Simulation summary

Crystal; Space group; Case; Functional; Result; expt.
Al6CuTi; Cmmm, orthorhombic; neutral C at an interstitial site, simulation box of 32 atoms; PBEsol+DMFT; "largest lasting moment of a d shell in the paramagnet 0.192 μB; largest instantaneous moment of a d shell 1.682 μB"; -
ZnTe; F-43m, cubic; (110)-oriented surface, thickness t = 8.6 Å; r²SCAN; ionization potential 5.45 eV; ionisation energy 5.76 eV ((110) face)
Hf4AlC2Se; P-6m2; (11-20) surface, 6.6 Å film; PBEsol; surface energy 2.36 J/m²; -
InNbO4; I41/a; -; HSE06; formation energy -2.30 eV per atom; -